InGa2Al2Sb5 [R3m] by GGA-PBEsol => volume 30.1 Å³/atom
PtNi2CuAl6 [No. 156] by PET-OMat-S (machine-learned potential) => volume 14.8 Å³/atom
AgAl [P-3m1] by EAM (force field) (remark: doubtful: it relaxed to a cell whose proportions differ from the given one's by over 8%) => volume 17.0 Å³/atom [measured: AgAl (R-3m): volume = 17.18 Å³/atom (diffraction)]
PdAs2 [Pa-3] by r²SCAN => volume 18.2 Å³/atom [measured: volume = 17.81 Å³/atom (diffraction)]
SnGeSi2O8 [No. 1] by PBE+D3(BJ) => volume 14.8 Å³/atom
Ge2N2O [No. 36] by SevenNet-0 (machine-learned potential) => volume 14.3 Å³/atom [measured: volume = 13.68 Å³/atom (diffraction)]
Si5Ge2CSn2 [No. 44] by GGA-PBEsol => volume 20.8 Å³/atom
zinc blende ZnS [No. 216] by PET-MAD-S 1.6 (machine-learned potential) => volume 19.6 Å³/atom [measured: volume = 19.09 Å³/atom (diffraction)]
NaCl-type ScSb by GGA-PBE => volume 25.5 Å³/atom [measured: volume = 24.87 Å³/atom (diffraction)]
ScInO3 [R32] by r²SCAN => volume 12.3 Å³/atom
alpha-Ga2O3 [No. 167] by GGA-PBE => volume 10.1 Å³/atom [measured: Ga2O3 (C2/m): volume = 10.44 Å³/atom (273 K, diffraction)]
YNiC2 [Amm2] by MACE-MPA-0 (machine-learned potential) => volume 12.4 Å³/atom
Y2Pt2SnGe [P-4m2] by SCAN => volume 22.7 Å³/atom
SiGeO4 [No. 113] by PET-OMat-S (machine-learned potential) => volume 8.9 Å³/atom
Ga2AlSb3 [Imm2] by MACE-MPA-0 (machine-learned potential) => volume 29.8 Å³/atom
Ba2SnTiO6 [No. 225] by GGA-PBE => volume 13.7 Å³/atom
ScHfCu2 [No. 123] by GGA-PBEsol => volume 16.5 Å³/atom
petříčekite (CuSe2) by PET-OMAD-S (machine-learned potential) => volume 18.8 Å³/atom [measured: volume = 20.40 Å³/atom (diffraction)]
PdCd2Al [Pm] by GGA-PBEsol => volume 18.3 Å³/atom
Nb6AlSn [Pm-3] by GGA-PBEsol => volume 17.6 Å³/atom
Cd2SSe [R3m] by Stillinger-Weber (force field) => volume 26.2 Å³/atom
Ga2PSb [No. 156] by GGA-PBEsol => volume 24.1 Å³/atom
SnZr3O4F6 [No. 225] by SevenNet-0 (machine-learned potential) => volume 12.0 Å³/atom
Al2AsSb [No. 8] by PET-OMat-S (machine-learned potential) => volume 26.8 Å³/atom